DFT results

Fe3Sn [Fm-3m] by DFT (PBE) -> magnetic moment 1.6 μB/atom; vs measured: Fe3Sn (P63/mmc): net moment = 1.7 μB/atom (at 2 K, by SQUID magnetometry, on a single crystal)
CoRu [R-3m] by DFT (PBEsol) (remark: doubtful) -> magnetic moment 0.7 μB/atom